Calculated properties

crystal & symmetry & case & theory & remark & highest zone-center phonon frequency [cm-1] & measured \\
\hline
WMo$_3$S$_6$Se$_2$ & Pm & - & GFN1-xTB (tight binding) & doubtful: it relaxed to a cell whose proportions differ from the given one's by over 8%; without LO-TO splitting & 413 & - \\
Cd3S2Te & P-3m1 & - & DFT-LDA & without LO-TO splitting & 244 & - \\
pyrite-type NiAs$_2$ & Pa$\bar{3}$ & - & GGA-PBE & without LO-TO splitting & 261 & - \\
TaSSe & P$\bar{6}$m2 & - & PBE+D3(BJ) & without LO-TO splitting & 387 & - \\
PtInSn & F$\bar{4}$3m & - & PET-MAD-S 1.6 (machine-learned potential) & without LO-TO splitting & 130 & - \\
rock-salt CsCl & Fm$\bar{3}$m & under 4 GPa & r²SCAN & without LO-TO splitting & 149 & CsCl (Pm-3m): highest zone-centre phonon 101 cm⁻¹ (film, far-infrared transmission) \\
NiW & Pmm2 & - & DFT-LDA & without LO-TO splitting & 263 & - \\
β-cristobalite SiO2 & I-42d & +0.5% biaxial strain in the (001) plane & GGA-PBE & without LO-TO splitting & 1105 & unstrained SiO2 (P42/mnm): highest zone-centre phonon 966.2 cm⁻¹ (Raman) \\
GeSi$_9$ & R3m & - & PET-OMAD-S (machine-learned potential) & without LO-TO splitting & 500 & - \\
Ge$_2$Bi$_2$S$_5$ & Cm & - & PET-MAD-S 1.6 (machine-learned potential) & without LO-TO splitting & 280 & - \\
LiInS2 & P3m1 & - & GGA-PBE & without LO-TO splitting & 399 & LiInS2 (Pna21): highest zone-centre phonon 400.4 cm⁻¹ (single crystal, polarized infrared reflectivity fit) \\
Fe$_2$Pt$_3$Co$_3$ & P4mm & - & SevenNet-l3i5 (machine-learned potential) & without LO-TO splitting & 256 & - \\
In$_2$TeSe & R3m & (0001) biaxial strain, ε = -1.5% & PBE+D3(BJ) & without LO-TO splitting & 213 & - \\
trigonal Te & P3121 & - & PBE+D3(BJ) & without LO-TO splitting & 127 & highest zone-centre phonon 142 cm⁻¹ (Raman) \\
CaSr$_3$O$_8$ & R$\bar{3}$ & - & SevenNet-l3i5 (machine-learned potential) & without LO-TO splitting & 887 & - \\
hcp Co & P6$_3$/mmc & - & WC & without LO-TO splitting & 243 & - \\
NaAgCl$_2$ & P4/mmm & - & GGA-PBEsol & without LO-TO splitting & 214 & - \\
InGa3As3Sb & Amm2 & +1.5% shear strain between [010] and [100] & SevenNet-0 (machine-learned potential) & without LO-TO splitting & 210 & - \\
Cr$_2$Ga & I4/mmm & with the lattice vectors of Cr$_2$Al & SevenNet-l3i5 (machine-learned potential) & without LO-TO splitting & 311 & - \\
LiCuO$_2$ & C2/m & under 10 GPa & GGA-PBEsol & without LO-TO splitting & 662 & - \\
Sn2N2S & P63/mmc & - & GGA-PBEsol & without LO-TO splitting & 569 & - \\
ZrAlC$_2$ & P4/mmm & - & GGA-PBE & without LO-TO splitting & 639 & - \\
MgZnO$_2$ & Cm & under 3 GPa & MACE-MPA-0 (machine-learned potential) & without LO-TO splitting & 531 & - \\
TiO2-II & Pbcn & - & GGA-PBEsol & without LO-TO splitting & 806 & TiO2 (P42/mnm): highest zone-centre phonon 828 cm⁻¹ (300 K, polarised Raman) \\